Simulation summary

Ti$_{2}$Nb$_{3}$Co$_{5}$ (P4/mmm) was studied in RPA@r2SCAN, where its energy of formation equals -0.15 eV per atom. Within PET-MAD-S 1.6 (machine-learned potential), Ti$_{2}$WB$_{2}$ (P4/mbm) is found to have an elastic constant C44 of 158.9 GPa, a Poisson's ratio (Hill average) of 0.204, a longitudinal speed of sound in a polycrystal of 6.876 km/s, a transverse speed of sound in a polycrystal of 4.193 km/s and an elastic Debye temperature of 610.2 K. Within mBEEF, SrY$_{2}$H$_{8}$ (P4/mmm) is found to have a mean electron mass of 0.63 electron masses. Ti2InN (P63/mmc) (-1.5% biaxial strain in the (0001) plane) was studied in r²SCAN, where its density of states within about 0.2 eV of the Fermi level equals 0.455 states/eV per atom, its energy relative to the unstrained cell equals 5.752 meV/atom and its mean in-plane stress, positive in tension equals -4.563 GPa. Within SOGGA, Hg$_{5}$ZnS$_{2}$Te$_{4}$ (P3m1) (in the Cd$_{5}$ZnS$_{2}$Te$_{4}$ lattice) is found to have a bulk modulus of 52 GPa. Within PET-OMat-S (machine-learned potential), Ti$_{3}$Co$_{4}$Pt (R-3m) is found to have a lowest optical phonon at the zone centre (negative if imaginary) of 101.2 cm⁻¹. Y$_{2}$PdAu$_{3}$Ga$_{4}$ (P-4m2) was studied in HSE12s, where its density of states within about 0.2 eV of the Fermi level equals 0.401 states/eV per atom. Within mBJ, GeCO$_{4}$ (I-4) is found to have a median energy of the optical transitions of 14.74 eV. RuBi2O6 (C2/m) (+0.8% biaxial strain in the (100) plane) was studied in r²SCAN, where its lattice constant a equals 15.78 Å, its lattice constant b equals 3.816 Å, its lattice constant c equals 8.120 Å, its density equals 8.553 g/cm³, its mean distance to the nearest neighbour equals 2.052 Å and its shortest distance from Bi to its first shell of neighbours equals 2.304 Å. Within PBEsol, HfV$_{2}$Te$_{4}$ (C2/m) (remark: not the ground state) is found to have a density of states within about 0.2 eV of the Fermi level of 0.739 states/eV per atom, a spin polarisation near the Fermi level of 55.59 % and a largest spin moment on one atom of 1.921 μB. Within PBEsol+DMFT, MoAl$_{5}$ (R32) is found to have a largest lasting moment of a d shell in the paramagnet of 0.092 μB, a largest instantaneous moment of a d shell of 1.722 μB and a mass enhancement of the quasiparticles of 1.048. Within BEEF-vdW, In$_{2}$AlAsSb$_{2}$ (F222) (under uniaxial strain of +3% in the [001] direction, other dimensions fixed) is found to have a density of states within about 0.2 eV of the Fermi level of 0.421 states/eV per atom. Rb3NiO2 (P42/mnm) (spins ferromagnetic) was studied in r²SCAN, where its lattice constant a equals 6.305 Å, its lattice constant c equals 7.260 Å, its density equals 3.994 g/cm³ and its mean distance to the nearest neighbour equals 2.301 Å. MnCo$_{2}$Al$_{4}$ (R-3m) was studied in r²SCAN, where its net moment equals 0.48 μB per atom. FeRh$_{3}$Al$_{2}$ (P4/mmm) was studied in EV93, where its density of states within about 0.2 eV of the Fermi level equals 0.496 states/eV per atom, its spin polarisation near the Fermi level equals -64.59 %, its largest spin moment on one atom equals 3.209 μB, its magnetocrystalline anisotropy (positive for an easy axis) equals -0.009 meV/atom, its magnetocrystalline anisotropy per volume (positive for an easy axis) equals -0.113 MJ/m³ and its orbital moment of the most magnetic element equals 0.047 μB. Within HSE06, Sc3O (P63/mcm) is found to have a bulk modulus of 88 GPa. Within vdW-DF-cx, TiTa$_{2}$W$_{8}$ (C2/m) is found to have a density of states within about 0.4 eV of the Fermi level of 0.544 states/eV per atom. Within PBEsol, Ir$_{2}$Ni$_{2}$GeSi (P4mm) is found to have a density of 13.24 g/cm³, a mean distance to the nearest neighbour of 2.346 Å, a lattice constant a of 3.536 Å, a lattice constant c of 6.048 Å and a mean distance from the Ir site to its 13 nearest neighbours of 2.770 Å. D019 Fe$_{3}$Ge (P6$_{3}$/mmc) ([0001] axis strained uniaxially by -1.2%) was studied in PBEsol, where its lattice constant a equals 5.091 Å, its lattice constant c equals 4.111 Å, its density equals 8.643 g/cm³, its mean distance to the nearest neighbour equals 2.499 Å, its shortest distance from Ge to its first shell of neighbours equals 2.546 Å and its longest distance from Ge to its first shell of neighbours equals 2.548 Å. Experimentally, unstrained Fe3Ge (P63/mmc) has a = 5.175, c = 4.226 Å. Zr3W2 (I4/mmm) (+0.8% uniaxial strain along [001]) was studied in r2SCAN+SOC, where its volume equals 19.8 Å³ per atom. Within PET-OMat-S (machine-learned potential), Yb4SiSe3 (I4/mmm) is found to have a shear modulus (Hill average) of 43.72 GPa, a Young's modulus (Hill average) of 110.8 GPa, an elastic constant C11 of 199.1 GPa, an elastic constant C12 of 21.21 GPa, an elastic constant C13 of 22.47 GPa and an elastic constant C33 of 182.3 GPa. Ga4PAsBiSb (Pm) was studied in PET-MAD-S 1.6 (machine-learned potential), where its lowest optical phonon at the zone centre (negative if imaginary) equals 34.00 cm⁻¹. Within PBEsol, Mg$_{2}$Cd$_{3}$SSe$_{4}$ (Imm2) is found to have a bulk modulus of 52 GPa. Sr2Au4AgSn3 (P-4m2) (-1% biaxial strain in the (001) plane) was studied in r²SCAN, where its density of states within about 0.2 eV of the Fermi level equals 0.346 states/eV per atom, its energy relative to the unstrained cell equals 1.128 meV/atom and its mean in-plane stress, positive in tension equals -0.714 GPa. Co$_{3}$Ni (I4/mmm) ([110] axis strained uniaxially by +2%) was studied in PBEsol, where its volume equals 10.6 Å³ per atom. PdCoNi4 (Pmmm) was studied in LDA, where its density of states within about 0.2 eV of the Fermi level equals 1.343 states/eV per atom, its spin polarisation near the Fermi level equals -74.85 % and its largest spin moment on one atom equals 1.718 μB. MnCo$_{2}$Ge (Fm-3m) ((001) in-plane biaxial strain of -1.5%) was studied in PBEsol+DMFT, where its largest lasting moment of a d shell in the paramagnet equals 3.328 μB and its largest instantaneous moment of a d shell equals 3.522 μB. Within HISS, Ga$_{3}$PBi$_{2}$ (P4/mmm) (in the In$_{3}$PBi$_{2}$ lattice) is found to have a calculated band gap of 0.00 eV. Ta$_{2}$PtAl$_{3}$ (R-3m) was studied in MACE-MPA-0 (machine-learned potential) (remark: without LO-TO splitting), where its top optical phonon equals 451 cm⁻¹. Within LDA, rock-salt ScN (Fm-3m) (+1% biaxial strain in the (001) plane) is found to have a density of states within about 0.2 eV of the Fermi level of 0.033 states/eV per atom, an energy relative to the unstrained cell of 3.150 meV/atom and a mean in-plane stress, positive in tension of 4.893 GPa. Ba$_{3}$HfTi$_{2}$O$_{9}$ (Amm2) ((010) in-plane biaxial strain of -2.25%, no out-of-plane cell relaxation) was studied in PET-OMat-S (machine-learned potential), where its energy relative to the unstrained cell equals 15.01 meV/atom and its mean in-plane stress, positive in tension equals -8.117 GPa. Within WC, Hf$_{2}$Rh$_{6}$C (Fm-3m) is found to have a density of states within about 0.2 eV of the Fermi level of 0.650 states/eV per atom.